Relaxed structures from a DFT study of Ir on Si's site in Si2CN4 (Aea2)

They can include metastable forms and reference structures, such as a clean host or a free molecule. Learned potentials proposed many of the starting structures, and made any amorphous part.

A periodic cell (C12IrN48Si23, charge +1), relaxed in HSE06 with forces of up to 0.12 eV/Å left:
84
Lattice="10.9346 0 0 5.4673 -6.963 -7.2743 5.4673 6.963 -7.2743" pbc="T T T"
C 16.397 0.017 -14.309
N 13.765 -1.194 -11.861
N 19.295 -1.18 -11.923
C 13.637 -0.003 -11.893
C 19.158 0.014 -11.909
N 13.49 1.187 -11.885
N 19.028 1.206 -11.855
Si 13.151 -4.189 -9.706
Si 7.705 -4.116 -9.705
Si 10.457 -2.796 -9.722
Si 15.821 -2.723 -9.731
Si 11.458 2.832 -9.69
Si 16.999 2.81 -9.723
Si 14.221 4.119 -9.689
Si 8.751 4.216 -9.694
C 10.93 0.025 -9.46
C 16.406 0.038 -9.471
N 16.837 1.153 -9.452
N 10.788 -1.166 -9.448
N 15.967 -1.078 -9.438
N 11.067 1.215 -9.421
N 11.658 -3.766 -8.954
N 17.164 -3.543 -8.997
N 8.957 -3.21 -8.973
N 15.713 3.652 -8.952
N 10.262 3.84 -8.95
N 14.383 -3.246 -8.939
N 12.974 3.189 -8.947
N 7.529 3.275 -8.939
Ir 5.873 -4.361 -7.31
Si 11.465 -4.14 -7.282
Si 8.761 -2.807 -7.314
Si 14.143 -2.797 -7.299
Si 7.728 2.804 -7.293
Si 13.12 2.814 -7.276
Si 15.89 3.935 -7.283
Si 10.419 4.173 -7.264
N 8.323 -1.198 -7.091
N 13.751 -1.193 -7.051
C 8.26 0 -7.124
C 13.62 -0.001 -7.07
N 8.202 1.197 -7.114
C 16.218 6.75 -7.081
N 15.981 -5.968 -7.046
N 11.051 -5.753 -7.036
N 13.485 1.186 -7.039
N 5.419 5.583 -7.038
N 10.801 5.79 -6.981
N 7.558 -3.784 -6.53
N 12.985 -3.798 -6.527
N 10.26 -3.153 -6.531
N 15.682 -3.088 -6.496
N 6.193 3.041 -6.524
N 11.626 3.19 -6.514
N 14.377 3.733 -6.522
N 8.898 3.807 -6.531
Si 10.419 -2.797 -4.853
Si 8.731 4.158 -4.862
Si 14.225 4.151 -4.857
Si 7.685 -4.136 -4.835
Si 13.164 -4.133 -4.849
Si 4.965 -2.778 -4.797
Si 6.025 2.796 -4.829
Si 11.472 2.833 -4.837
N 5.382 -1.175 -4.562
N 10.782 -1.167 -4.59
C 10.927 0.024 -4.599
N 11.07 1.215 -4.552
C 5.485 0.018 -4.543
N 5.584 1.208 -4.467
N 6.163 -3.786 -4.098
N 11.645 -3.769 -4.113
N 8.906 -3.172 -4.096
N 3.431 -3.129 -4.095
N 7.545 3.154 -4.104
N 13.018 3.156 -4.108
N 4.822 3.821 -4.127
N 10.26 3.84 -4.118
N 2.964 -1.078 -2.209
C 8.242 -0.036 -2.171
N 7.988 1.134 -2.191
N 8.508 -1.204 -2.092
C 2.629 0.062 -2.101
N 2.259 1.211 -1.935

A periodic cell (C12IrN48Si23, net moment 1 μB), relaxed in HSE06 with forces of up to 0.14 eV/Å left:
84
Lattice="10.9346 0 0 5.4673 -6.963 -7.2743 5.4673 6.963 -7.2743" pbc="T T T"
C 21.557 -0.223 -14.308
C 16.399 0.03 -14.31
N 13.745 -1.187 -11.861
N 19.304 -1.202 -11.938
C 13.626 0.007 -11.908
C 19.161 -0.007 -11.903
N 13.49 1.197 -11.911
N 19.011 1.182 -11.821
Si 13.166 -4.185 -9.707
Si 7.672 -4.077 -9.683
Si 10.464 -2.804 -9.728
Si 15.833 -2.693 -9.718
Si 11.456 2.842 -9.697
Si 17.008 2.824 -9.713
Si 14.22 4.104 -9.687
Si 8.757 4.259 -9.7
N 10.797 -1.162 -9.488
N 15.889 -1.019 -9.496
C 10.918 0.032 -9.481
C 16.386 0.072 -9.48
N 11.027 1.227 -9.424
N 16.875 1.166 -9.42
N 11.669 -3.764 -8.957
N 17.178 -3.461 -9.005
N 8.975 -3.222 -8.969
N 10.27 3.873 -8.951
N 14.393 -3.248 -8.949
N 12.976 3.162 -8.944
N 7.534 3.323 -8.937
N 15.713 3.656 -8.948
Ir 5.955 -4.493 -7.379
Si 11.475 -4.125 -7.281
Si 14.211 -2.869 -7.278
Si 8.774 -2.796 -7.306
Si 7.737 2.833 -7.294
Si 13.126 2.767 -7.274
Si 15.899 3.965 -7.276
Si 10.435 4.184 -7.259
N 8.4 -1.155 -7.15
C 8.315 0.039 -7.157
N 11.015 -5.738 -7.057
C 13.637 -0.057 -7.06
N 8.247 1.237 -7.127
N 15.804 -6.003 -6.97
N 13.809 -1.242 -7.031
N 13.454 1.129 -7.04
N 5.433 5.579 -7.03
N 10.839 5.798 -6.964
N 12.993 -3.829 -6.522
N 7.582 -3.734 -6.532
N 15.7 -3.211 -6.501
N 10.29 -3.118 -6.529
N 6.199 3.035 -6.532
N 11.631 3.18 -6.515
N 14.382 3.691 -6.525
N 8.906 3.842 -6.53
Si 7.683 -4.116 -4.871
Si 4.965 -2.822 -4.857
Si 14.237 4.122 -4.865
Si 8.736 4.173 -4.855
Si 13.175 -4.147 -4.841
Si 10.426 -2.794 -4.846
Si 6.038 2.776 -4.841
Si 11.473 2.839 -4.83
N 5.355 -1.194 -4.608
N 10.786 -1.16 -4.561
C 5.484 -0.006 -4.578
C 10.921 0.032 -4.58
N 5.604 1.186 -4.486
N 11.05 1.226 -4.54
N 6.175 -3.775 -4.093
N 11.651 -3.769 -4.108
N 8.914 -3.18 -4.095
N 3.433 -3.125 -4.089
N 7.557 3.147 -4.109
N 13.034 3.124 -4.11
N 4.835 3.802 -4.132
N 10.27 3.863 -4.117
N 2.936 -1.014 -2.191
C 8.226 -0.045 -2.177
N 7.983 1.127 -2.206
N 8.471 -1.219 -2.098
C 2.549 0.102 -2.019
N 2.132 1.242 -1.808

A periodic cell (C12IrN48Si23, charge -1), relaxed in HSE06 with forces of up to 0.19 eV/Å left:
84
Lattice="10.9346 0 0 5.4673 -6.963 -7.2743 5.4673 6.963 -7.2743" pbc="T T T"
C 16.381 0.039 -14.312
C 11.009 -0.219 -13.813
N 11.221 0.877 -13.385
N 13.644 -1.202 -11.961
N 19.308 -1.203 -11.934
C 19.155 -0.007 -11.929
N 18.981 1.181 -11.876
C 13.652 -0.006 -11.84
N 13.664 1.184 -11.667
Si 15.819 -2.646 -9.763
Si 13.166 -4.163 -9.719
Si 7.603 -4.029 -9.699
Si 10.436 -2.821 -9.735
Si 11.454 2.832 -9.697
Si 16.983 2.873 -9.726
Si 14.202 4.119 -9.7
Si 8.753 4.276 -9.723
N 15.806 -0.949 -9.63
N 10.762 -1.168 -9.508
C 10.89 0.026 -9.478
C 16.307 0.134 -9.547
N 11.004 1.221 -9.392
N 16.8 1.224 -9.424
N 17.15 -3.363 -9.072
N 11.659 -3.768 -8.971
N 8.955 -3.247 -8.968
N 14.374 -3.197 -8.98
N 7.531 3.327 -8.962
N 15.712 3.74 -8.96
N 10.266 3.886 -8.968
N 12.98 3.148 -8.948
Ir 6.06 -4.591 -7.473
Si 11.487 -4.108 -7.288
Si 8.745 -2.851 -7.292
Si 14.284 -2.884 -7.286
Si 7.701 2.807 -7.325
Si 13.122 2.755 -7.278
Si 15.889 4.06 -7.274
Si 10.411 4.182 -7.273
C 8.246 -0.012 -7.169
N 8.168 1.189 -7.178
N 11.066 -5.736 -7.05
N 8.334 -1.206 -7.121
N 13.929 -1.235 -7.013
C 13.67 -0.067 -7.049
N 13.4 1.106 -7.035
N 5.323 5.644 -7.01
N 10.752 5.813 -6.977
N 6.174 3.051 -6.554
N 8.887 3.792 -6.56
N 7.647 -3.882 -6.506
N 13.005 -3.796 -6.543
N 15.739 -3.333 -6.529
N 10.296 -3.107 -6.546
N 11.621 3.195 -6.534
N 14.373 3.674 -6.538
Si 13.18 -4.13 -4.862
Si 4.998 -2.898 -4.909
Si 10.415 -2.778 -4.862
Si 6.017 2.749 -4.866
Si 14.228 4.114 -4.886
Si 8.698 4.165 -4.896
Si 7.712 -4.199 -4.842
Si 11.45 2.867 -4.846
N 5.389 -1.244 -4.688
N 10.77 -1.137 -4.587
C 5.503 -0.056 -4.639
C 10.889 0.057 -4.606
N 10.999 1.253 -4.57
N 5.612 1.141 -4.533
N 10.237 3.9 -4.166
N 6.202 -3.805 -4.081
N 11.658 -3.734 -4.126
N 8.913 -3.165 -4.104
N 3.453 -3.13 -4.106
N 7.539 3.127 -4.13
N 13.021 3.122 -4.142
N 4.815 3.768 -4.136
N 8.342 -1.215 -2.154
N 2.893 -0.993 -2.204
C 8.202 -0.025 -2.178
N 8.06 1.168 -2.149
C 2.485 0.119 -2.023
N 2.053 1.257 -1.815

A periodic cell (C12IrN48Si23, charge -2, net moment 1 μB), relaxed in HSE06 with forces of up to 0.29 eV/Å left:
84
Lattice="10.9346 0 0 5.4673 -6.963 -7.2743 5.4673 6.963 -7.2743" pbc="T T T"
C 16.404 0.028 -14.331
C 21.619 0.128 -14.286
N 13.952 -1.154 -11.86
C 13.658 0.012 -11.862
N 19.4 -1.132 -11.847
C 19.097 0.029 -11.831
N 13.37 1.173 -11.798
N 18.752 1.172 -11.724
Si 7.732 -4.159 -9.717
Si 13.174 -4.122 -9.7
Si 10.443 -2.792 -9.704
Si 16.921 2.805 -9.69
Si 11.481 2.863 -9.705
Si 8.724 4.131 -9.678
Si 14.214 4.142 -9.718
Si 15.96 -2.899 -9.638
N 10.823 -1.156 -9.475
C 10.96 0.036 -9.489
C 16.428 -0.033 -9.468
N 16.331 -1.228 -9.443
N 11.095 1.227 -9.45
N 16.515 1.171 -9.449
N 17.168 -3.904 -9.005
N 8.94 -3.166 -8.97
N 15.72 3.795 -8.953
N 11.662 -3.75 -8.946
N 14.395 -3.187 -8.944
N 7.515 3.146 -8.935
N 12.992 3.205 -8.938
N 10.251 3.796 -8.929
Si 11.473 -4.106 -7.27
Si 8.704 -2.848 -7.292
Si 14.225 -2.804 -7.258
Si 7.68 2.83 -7.253
Si 13.202 2.864 -7.264
Si 10.433 4.16 -7.263
Si 15.942 4.307 -7.3
Ir 5.859 -4.873 -7.213
N 13.69 -1.16 -7.152
N 5.544 5.884 -7.203
N 8.358 -1.182 -7.068
C 13.65 0.036 -7.093
N 11.067 -5.744 -7.046
C 8.188 0.002 -7.042
N 8.025 1.194 -6.967
N 13.6 1.239 -6.995
N 10.804 5.797 -7.022
N 15.319 -5.974 -6.575
N 7.573 -3.865 -6.573
N 12.972 -3.767 -6.504
N 10.261 -3.128 -6.538
N 15.683 -3.061 -6.494
N 6.178 3.25 -6.527
N 11.671 3.212 -6.52
N 8.927 3.783 -6.509
N 14.406 3.88 -6.545
Si 7.621 -4.142 -4.911
Si 4.907 -2.786 -4.861
Si 10.381 -2.806 -4.852
Si 6.033 2.853 -4.867
Si 14.253 4.197 -4.863
Si 13.121 -4.144 -4.831
Si 11.526 2.838 -4.84
Si 8.79 4.166 -4.829
N 10.684 -1.155 -4.579
C 5.434 0.039 -4.583
C 10.949 0.014 -4.629
N 5.693 1.212 -4.644
N 11.211 1.183 -4.637
N 5.17 -1.125 -4.469
N 6.164 -3.692 -4.082
N 11.611 -3.738 -4.084
N 3.418 -3.219 -4.059
N 8.88 -3.213 -4.111
N 7.542 3.222 -4.099
N 13.046 3.216 -4.127
N 4.824 3.811 -4.104
N 10.289 3.765 -4.079
N 2.792 1.182 -2.324
N 8.366 -1.184 -2.204
C 2.815 -0.013 -2.244
C 8.201 0.003 -2.239
N 8.017 1.187 -2.243
N 2.859 -1.21 -2.134

A periodic cell (C12IrN48Si23, charge -3), relaxed in HSE06 with forces of up to 0.27 eV/Å left:
84
Lattice="10.9346 0 0 5.4673 -6.963 -7.2743 5.4673 6.963 -7.2743" pbc="T T T"
C 10.86 0.083 -14.363
C 16.412 0.036 -14.335
N 13.962 -1.138 -11.851
C 19.116 0.032 -11.854
N 19.389 -1.136 -11.842
C 13.657 0.028 -11.846
N 13.372 1.186 -11.762
N 18.783 1.18 -11.748
Si 7.708 -4.184 -9.71
Si 13.179 -4.106 -9.692
Si 10.425 -2.798 -9.7
Si 16.917 2.789 -9.692
Si 11.469 2.875 -9.712
Si 8.709 4.13 -9.671
Si 14.213 4.143 -9.719
Si 15.965 -2.923 -9.628
N 10.787 -1.15 -9.484
N 16.355 -1.247 -9.463
C 16.447 -0.054 -9.479
C 10.944 0.039 -9.497
N 11.097 1.229 -9.457
N 16.533 1.151 -9.456
N 17.142 -3.954 -9.023
N 8.929 -3.19 -8.964
N 15.706 3.757 -8.953
N 11.662 -3.738 -8.943
N 14.39 -3.163 -8.943
N 7.508 3.133 -8.931
N 12.973 3.23 -8.937
N 10.235 3.789 -8.919
Si 11.491 -4.092 -7.264
Si 8.695 -2.873 -7.281
Si 14.226 -2.739 -7.256
N 13.529 -1.134 -7.25
Si 13.191 2.885 -7.264
Si 10.417 4.167 -7.258
Si 15.963 4.289 -7.3
Ir 5.799 -4.969 -7.204
Si 7.676 2.817 -7.247
N 5.68 5.796 -7.223
N 8.396 -1.185 -7.087
C 13.56 0.057 -7.143
N 11.097 -5.739 -7.046
C 8.225 -0.003 -7.049
N 8.071 1.192 -6.964
N 13.576 1.258 -7.001
N 10.793 5.807 -7.032
N 15.347 -6.132 -6.646
N 7.561 -3.851 -6.564
N 12.992 -3.748 -6.504
N 10.268 -3.132 -6.536
N 15.679 -2.802 -6.491
N 6.164 3.181 -6.524
N 11.66 3.229 -6.514
N 8.911 3.794 -6.505
N 14.406 3.88 -6.546
Si 7.587 -4.138 -4.927
Si 4.896 -2.727 -4.858
Si 6.034 2.846 -4.854
Si 14.251 4.194 -4.866
Si 13.13 -4.134 -4.835
Si 10.371 -2.816 -4.849
Si 11.521 2.842 -4.834
Si 8.784 4.182 -4.824
N 11.2 1.179 -4.661
N 10.691 -1.163 -4.575
C 10.947 0.008 -4.636
N 5.719 1.213 -4.581
C 5.441 0.048 -4.462
N 5.169 -1.105 -4.285
N 11.609 -3.751 -4.087
N 6.144 -3.67 -4.081
N 3.412 -3.211 -4.052
N 8.867 -3.209 -4.111
N 7.538 3.241 -4.092
N 13.044 3.214 -4.129
N 4.82 3.809 -4.102
N 10.279 3.762 -4.08
N 2.822 1.167 -2.389
C 2.814 -0.023 -2.257
N 8.399 -1.171 -2.199
C 8.221 0.016 -2.233
N 8.021 1.198 -2.248
N 2.842 -1.217 -2.115

A periodic cell (C12IrN48Si23, charge -4, net moment 1 μB), relaxed in HSE06 with forces of up to 0.16 eV/Å left:
84
Lattice="10.9346 0 0 5.4673 -6.963 -7.2743 5.4673 6.963 -7.2743" pbc="T T T"
C 16.395 0.057 -14.332
C 10.669 0.039 -14.16
N 20.713 0.629 -13.342
C 19.723 0.231 -12.402
N 19.613 -1.029 -12.065
N 13.885 -1.149 -11.887
N 18.957 1.165 -11.889
C 13.64 0.028 -11.819
N 13.404 1.194 -11.682
Si 7.651 -4.148 -9.709
Si 13.154 -4.106 -9.696
Si 10.383 -2.803 -9.7
Si 16.948 2.767 -9.715
Si 11.467 2.872 -9.705
Si 14.235 4.135 -9.703
Si 8.716 4.155 -9.688
Si 15.953 -2.943 -9.642
N 16.353 -1.263 -9.467
N 10.751 -1.148 -9.467
C 16.473 -0.073 -9.484
C 10.913 0.039 -9.488
N 16.568 1.132 -9.438
N 11.086 1.229 -9.445
N 17.066 -4.019 -9.023
N 14.366 -3.154 -8.971
N 15.732 3.737 -8.958
N 11.639 -3.732 -8.949
N 8.892 -3.189 -8.937
N 7.523 3.148 -8.939
N 12.981 3.218 -8.939
N 10.242 3.81 -8.925
Si 11.49 -4.067 -7.264
Si 14.227 -2.759 -7.28
N 13.582 -1.144 -7.281
Si 7.687 2.811 -7.262
Si 13.172 2.871 -7.261
Si 10.41 4.185 -7.261
Si 15.932 4.234 -7.291
Si 8.674 -2.902 -7.243
C 13.546 0.041 -7.15
N 5.505 5.797 -7.2
N 11.1 -5.722 -7.068
Ir 5.395 -4.987 -7.032
N 8.338 -1.206 -7.038
C 8.209 -0.019 -7.046
N 8.097 1.185 -7.001
N 13.484 1.234 -6.986
N 10.743 5.832 -7.022
N 14.41 3.794 -6.554
N 7.583 -3.895 -6.511
N 12.985 -3.711 -6.527
N 10.273 -3.112 -6.527
N 15.691 -2.849 -6.512
N 6.181 3.183 -6.526
N 11.651 3.252 -6.518
N 8.906 3.795 -6.512
Si 13.198 -4.202 -4.865
Si 7.623 -4.131 -4.891
Si 4.908 -2.746 -4.866
Si 6.017 2.85 -4.854
Si 14.269 4.326 -4.898
Si 10.42 -2.815 -4.839
Si 11.537 2.886 -4.829
Si 8.764 4.174 -4.832
N 11.218 1.206 -4.661
N 10.752 -1.151 -4.575
C 10.987 0.029 -4.633
N 5.739 1.199 -4.635
C 5.467 0.037 -4.51
N 5.207 -1.118 -4.331
N 11.647 -3.783 -4.104
N 6.162 -3.666 -4.068
N 3.414 -3.152 -4.068
N 8.906 -3.193 -4.092
N 7.532 3.217 -4.099
N 13.037 3.315 -4.119
N 4.803 3.773 -4.086
N 10.261 3.781 -4.1
N 2.771 1.187 -2.413
C 2.794 0.001 -2.256
N 8.416 -1.173 -2.178
C 8.213 0.011 -2.216
N 7.985 1.189 -2.228
N 2.851 -1.193 -2.087

A periodic cell (C12IrN48Si23, charge -5), relaxed in HSE06 with forces of up to 0.14 eV/Å left:
84
Lattice="10.9346 0 0 5.4673 -6.963 -7.2743 5.4673 6.963 -7.2743" pbc="T T T"
C 16.397 0.059 -14.349
C 10.756 0 -13.821
N 20.524 0.536 -13.364
C 19.609 0.192 -12.388
N 19.48 -1.061 -11.978
N 13.815 -1.162 -11.908
N 18.831 1.132 -11.87
C 13.648 0.022 -11.778
N 13.498 1.193 -11.576
Si 7.699 -4.138 -9.804
Si 13.181 -4.098 -9.702
Si 15.974 -2.895 -9.702
Si 10.411 -2.777 -9.729
Si 16.937 2.811 -9.734
Si 11.491 2.911 -9.679
Si 8.714 4.146 -9.687
Si 14.232 4.139 -9.739
N 16.273 -1.194 -9.479
N 10.772 -1.122 -9.48
C 16.408 -0.008 -9.49
C 10.928 0.068 -9.506
N 11.095 1.259 -9.463
N 16.501 1.198 -9.425
N 17.125 -3.938 -9.243
N 11.666 -3.702 -8.966
N 8.926 -3.196 -8.984
N 14.41 -3.17 -8.972
N 15.76 3.834 -8.98
N 7.521 3.139 -8.95
N 13.011 3.215 -8.923
N 10.241 3.823 -8.913
Si 11.507 -4.06 -7.285
Si 8.655 -2.949 -7.29
Si 14.281 -2.781 -7.276
N 13.676 -1.145 -7.26
Si 7.682 2.779 -7.281
Si 10.408 4.186 -7.251
Si 15.962 4.266 -7.287
Si 13.191 2.877 -7.25
N 11.118 -5.723 -7.127
N 8.319 -1.244 -7.082
C 8.204 -0.056 -7.08
C 13.601 0.04 -7.136
N 8.106 1.151 -7.027
N 13.502 1.233 -6.978
N 5.606 5.781 -6.976
N 10.724 5.838 -7.004
N 7.566 -3.956 -6.564
N 10.255 -3.138 -6.558
N 14.436 3.818 -6.586
Ir 5.568 -5.062 -6.456
N 13.001 -3.708 -6.538
N 15.73 -2.882 -6.482
N 6.175 3.13 -6.547
N 11.655 3.248 -6.529
N 8.892 3.776 -6.537
Si 7.521 -4.226 -4.93
Si 13.182 -4.225 -4.867
Si 10.379 -2.824 -4.865
Si 6.035 2.839 -4.863
Si 8.755 4.183 -4.869
Si 14.284 4.324 -4.928
Si 4.898 -2.77 -4.839
Si 11.543 2.896 -4.826
C 10.941 0.04 -4.671
N 11.156 1.222 -4.68
N 10.715 -1.143 -4.638
N 5.753 1.2 -4.584
C 5.419 0.046 -4.498
N 5.093 -1.094 -4.355
N 13.115 3.225 -4.229
N 10.267 3.851 -4.159
N 11.638 -3.746 -4.122
N 3.407 -3.189 -4.058
N 8.881 -3.21 -4.124
N 7.557 3.201 -4.112
N 4.841 3.802 -4.117
N 6.214 -3.531 -3.991
N 2.796 1.18 -2.431
C 2.801 -0.005 -2.279
N 8.381 -1.169 -2.215
C 8.205 0.017 -2.226
N 8.001 1.2 -2.214
N 2.83 -1.202 -2.108

A periodic cell (C12IrN48Si23, charge +1, net moment 2 μB), relaxed in HSE06 with forces of up to 0.13 eV/Å left:
84
Lattice="10.9346 0 0 5.4673 -6.963 -7.2743 5.4673 6.963 -7.2743" pbc="T T T"
C 16.424 0.019 -14.306
N 13.41 1.184 -12.109
C 13.633 0.013 -11.952
N 19.259 -1.219 -11.902
C 19.153 -0.022 -11.897
N 13.834 -1.155 -11.775
N 19.05 1.175 -11.85
Si 13.14 -4.182 -9.712
Si 7.725 -4.139 -9.68
Si 10.454 -2.794 -9.722
Si 15.822 -2.735 -9.702
Si 11.463 2.834 -9.687
Si 16.996 2.827 -9.693
Si 14.213 4.112 -9.677
Si 8.767 4.222 -9.692
N 10.808 -1.166 -9.471
C 10.929 0.026 -9.483
N 16.082 -1.111 -9.385
C 16.446 0.033 -9.419
N 11.044 1.219 -9.448
N 16.808 1.172 -9.398
N 17.143 -3.637 -8.99
N 8.943 -3.172 -8.96
N 11.648 -3.766 -8.949
N 14.371 -3.244 -8.945
N 12.981 3.156 -8.936
N 7.533 3.307 -8.929
N 15.715 3.694 -8.937
N 10.273 3.847 -8.938
N 15.773 -5.95 -7.487
Ir 5.988 -4.456 -7.3
Si 11.464 -4.14 -7.277
Si 14.181 -2.865 -7.281
Si 8.803 -2.715 -7.305
Si 13.113 2.757 -7.265
Si 7.728 2.888 -7.272
Si 15.861 4.001 -7.263
Si 10.448 4.183 -7.249
C 15.991 6.799 -7.25
N 8.442 -1.093 -7.108
C 8.319 0.099 -7.103
N 8.208 1.288 -7.055
N 11.007 -5.746 -7.037
N 13.846 -1.243 -6.994
C 13.643 -0.062 -7.044
N 13.436 1.117 -7.045
N 5.265 5.657 -6.98
N 10.9 5.785 -6.976
N 12.983 -3.83 -6.516
N 7.554 -3.624 -6.522
N 15.679 -3.239 -6.483
N 10.28 -3.131 -6.519
N 6.194 3.127 -6.521
N 11.618 3.155 -6.497
N 14.36 3.677 -6.504
N 8.909 3.888 -6.516
Si 7.698 -4.11 -4.855
Si 13.175 -4.162 -4.837
Si 4.962 -2.811 -4.827
Si 10.44 -2.816 -4.833
Si 6.028 2.806 -4.843
Si 11.466 2.806 -4.816
Si 14.212 4.116 -4.847
Si 8.747 4.188 -4.834
N 5.365 -1.189 -4.647
C 5.493 0.003 -4.626
C 10.925 0.004 -4.556
N 5.617 1.192 -4.556
N 10.793 -1.188 -4.545
N 11.053 1.197 -4.506
N 6.183 -3.775 -4.094
N 11.656 -3.798 -4.095
N 8.929 -3.21 -4.078
N 3.437 -3.142 -4.085
N 13.02 3.11 -4.082
N 7.541 3.185 -4.106
N 4.808 3.792 -4.115
N 10.273 3.835 -4.094
N 2.98 -1.059 -2.199
C 8.186 -0.042 -2.211
N 7.934 1.127 -2.246
N 8.439 -1.214 -2.127
C 2.647 0.069 -2.021
N 2.288 1.22 -1.795

A periodic cell (C12IrN48Si23, charge +1), relaxed in HSE06 with forces of up to 0.37 eV/Å left:
84
Lattice="10.9346 0 0 5.4673 -6.963 -7.2743 5.4673 6.963 -7.2743" pbc="T T T"
C 16.399 0.011 -14.313
N 19.307 -1.18 -11.922
C 13.642 -0.001 -11.904
C 19.151 0.01 -11.911
N 13.439 1.182 -11.921
N 19 1.199 -11.86
N 13.824 -1.184 -11.845
Si 13.162 -4.176 -9.704
Si 7.725 -4.115 -9.711
Si 10.464 -2.796 -9.724
Si 15.84 -2.741 -9.73
Si 11.458 2.832 -9.695
Si 16.983 2.819 -9.716
Si 14.212 4.125 -9.693
Si 8.744 4.195 -9.688
N 10.811 -1.169 -9.462
C 10.944 0.022 -9.475
C 16.402 0.035 -9.465
N 16.036 -1.105 -9.438
N 11.074 1.213 -9.436
N 16.758 1.175 -9.438
N 11.662 -3.77 -8.955
N 17.173 -3.58 -9.003
N 8.962 -3.193 -8.976
N 15.712 3.694 -8.95
N 14.393 -3.234 -8.933
N 7.525 3.247 -8.938
N 12.97 3.191 -8.949
N 10.257 3.823 -8.948
Ir 5.858 -4.339 -7.3
Si 11.473 -4.147 -7.284
Si 8.766 -2.807 -7.316
Si 14.139 -2.784 -7.296
Si 7.722 2.801 -7.287
Si 13.114 2.818 -7.278
Si 15.883 3.944 -7.276
Si 10.41 4.167 -7.266
N 15.989 -5.959 -7.101
N 8.347 -1.195 -7.08
C 8.267 0.001 -7.106
C 13.605 0.004 -7.069
N 8.193 1.195 -7.087
C 16.211 6.755 -7.061
N 11.079 -5.763 -7.034
N 13.736 -1.188 -7.044
N 13.467 1.189 -7.044
N 5.371 5.588 -6.961
N 10.778 5.787 -6.992
N 7.552 -3.776 -6.538
N 12.989 -3.796 -6.525
N 10.261 -3.168 -6.533
N 15.678 -3.063 -6.49
N 6.187 3.044 -6.523
N 11.622 3.193 -6.516
N 14.372 3.725 -6.521
N 8.89 3.811 -6.527
Si 10.413 -2.803 -4.856
Si 8.741 4.159 -4.856
Si 14.225 4.151 -4.858
Si 7.674 -4.132 -4.846
Si 13.155 -4.136 -4.846
Si 4.95 -2.767 -4.786
Si 6.031 2.804 -4.826
Si 11.478 2.825 -4.84
N 10.757 -1.171 -4.594
C 10.931 0.016 -4.604
N 11.103 1.202 -4.558
N 5.34 -1.162 -4.535
C 5.481 0.027 -4.528
N 5.619 1.212 -4.457
N 6.159 -3.771 -4.101
N 11.638 -3.767 -4.109
N 8.902 -3.186 -4.098
N 3.425 -3.145 -4.089
N 7.545 3.172 -4.098
N 13.016 3.166 -4.109
N 4.82 3.816 -4.127
N 10.263 3.816 -4.114
N 2.938 -1.115 -2.184
C 8.24 -0.024 -2.184
N 8.03 1.154 -2.191
N 8.463 -1.201 -2.121
C 2.665 0.047 -2.124
N 2.361 1.211 -2

A periodic cell (C12IrN48Si23, charge -3, net moment 2 μB), relaxed in HSE06 with forces of up to 0.21 eV/Å left:
84
Lattice="10.9346 0 0 5.4673 -6.963 -7.2743 5.4673 6.963 -7.2743" pbc="T T T"
C 16.406 0.045 -14.324
C 21.551 0.089 -14.3
N 13.934 -1.139 -11.859
N 19.404 -1.134 -11.878
C 19.13 0.033 -11.872
C 13.665 0.032 -11.808
N 18.808 1.183 -11.754
N 13.415 1.196 -11.683
Si 7.707 -4.151 -9.727
Si 13.172 -4.124 -9.708
Si 15.963 -2.926 -9.653
Si 10.436 -2.787 -9.705
Si 16.924 2.797 -9.688
Si 11.479 2.884 -9.693
Si 8.719 4.144 -9.671
Si 14.225 4.143 -9.704
N 10.825 -1.143 -9.487
C 16.425 -0.045 -9.468
C 10.945 0.051 -9.498
N 11.059 1.246 -9.457
N 16.296 -1.234 -9.444
N 16.546 1.159 -9.447
N 17.14 -3.937 -9.083
N 8.932 -3.159 -8.972
N 11.662 -3.739 -8.946
N 14.395 -3.205 -8.95
N 7.518 3.147 -8.934
N 12.993 3.203 -8.931
N 10.249 3.819 -8.92
N 15.73 3.784 -8.946
Si 11.485 -4.086 -7.267
Si 8.723 -2.852 -7.284
Si 14.253 -2.819 -7.263
Si 7.684 2.83 -7.253
Si 13.193 2.857 -7.259
Si 10.429 4.176 -7.254
Si 15.955 4.3 -7.286
N 13.698 -1.171 -7.185
N 8.374 -1.177 -7.077
C 13.633 0.021 -7.11
N 5.577 5.829 -7.061
N 15.119 -6.082 -6.952
N 11.062 -5.726 -7.045
Ir 5.897 -4.963 -7.013
C 8.219 0.008 -7.045
N 8.076 1.203 -6.964
N 13.552 1.222 -6.999
N 10.809 5.814 -7.008
N 14.41 3.848 -6.55
N 7.639 -3.859 -6.535
N 12.983 -3.755 -6.503
N 10.289 -3.098 -6.534
N 15.694 -3.046 -6.483
N 6.172 3.191 -6.535
N 11.663 3.22 -6.518
N 8.914 3.81 -6.515
Si 7.608 -4.149 -4.901
Si 4.906 -2.778 -4.86
Si 6.035 2.851 -4.867
Si 14.264 4.191 -4.881
Si 13.133 -4.134 -4.834
Si 10.381 -2.804 -4.838
Si 11.525 2.852 -4.832
Si 8.777 4.187 -4.835
N 10.701 -1.153 -4.554
C 5.425 0.046 -4.558
C 10.952 0.019 -4.621
N 5.7 1.215 -4.609
N 11.201 1.191 -4.65
N 5.143 -1.113 -4.452
N 13.065 3.209 -4.154
N 11.617 -3.75 -4.085
N 6.173 -3.643 -4.051
N 8.885 -3.2 -4.094
N 7.538 3.234 -4.104
N 4.829 3.814 -4.106
N 10.278 3.788 -4.106
N 3.419 -3.211 -4.048
C 2.818 -0.001 -2.25
N 2.818 1.192 -2.345
N 7.962 1.172 -2.313
N 8.382 -1.183 -2.166
C 8.192 -0.001 -2.239
N 2.843 -1.201 -2.133
